BLYP+D3 run on Cd6S5Te (space group #1) finished: calculated band gap = 0.56 eV
r2SCAN run on L21 VCo2Al(1 1 0) surface, 6.0 Å film (remark: doubtful) finished: calculated band gap = 0.00 eV
HSE06@PBE run on Si3GeSn2 (space group #44) finished: calculated band gap = 0.75 eV
HSE03 run on TaNbP2(1 0 0) surface (space group #44), 10.0 Å film finished: calculated band gap = 0.00 eV
PBE0@PBE run on hafnium oxide (HfO2) (space group #61), (0 0 1) surface, 10.1 Å film finished: calculated band gap = 6.20 eV; vs experimental value: HfO2 (phase not stated): band gap = 6.0 eV (gate oxide)
r2SCAN run on chalcopyrite magnesium silicon nitride(1 1 0) surface, 8.2 Å film finished: calculated band gap = 2.95 eV; vs experimental value: bulk MgSiN2 (wurtzite-type superstructure, orthorhombic, Pna21): band gap = 5.6 eV (powder, X-ray absorption and emission spectroscopy)
PBE run on SrCaSTe(11-20) surface (space group #160), 8.8 Å film finished: calculated band gap = 2.02 eV
HSE06 run on B3NP2(1 0 0) surface (space group #44), 4.5 Å film finished: calculated band gap = 0.00 eV
PBE run on SnGeO4(0 0 1) surface (space group #88), 5.5 Å film finished: calculated band gap = 1.26 eV
r2SCAN run on Hf2N2O(1 0 0) surface (space group #12), 17.8 Å film finished: calculated band gap = 2.37 eV
TPSS run on Pb2SSe (space group #123) finished: calculated band gap = 0.18 eV; vs experimental value: PbS0.5Se0.5 (alloy, Fm-3m): band gap = 0.33 eV (300 K)
revTPSS run on graphite (carbon) (space group #194) finished: calculated band gap = 0.00 eV; vs experimental value: band gap = 0.0 eV (graphite, 0 K)
r2SCAN run on polar orthorhombic zirconia finished: calculated band gap = 4.46 eV; vs experimental value: ZrO2 (phase not stated): band gap = 5.8 eV
r2SCAN run on SrCo2P2 (space group I4/mmm), (101) surface, 7.1 Å film finished: calculated band gap = 0.00 eV
PBE0@PBE run on cubic cadmium sulfide(1 1 0) surface (space group #216), 6.3 Å film finished: calculated band gap = 3.33 eV; vs experimental value: bulk CdS (sphalerite, F-43m): band gap = 2.42 eV (298 K)
r2SCAN+rVV10 run on SnHf2SiO8 (space group #6) finished: calculated band gap = 3.47 eV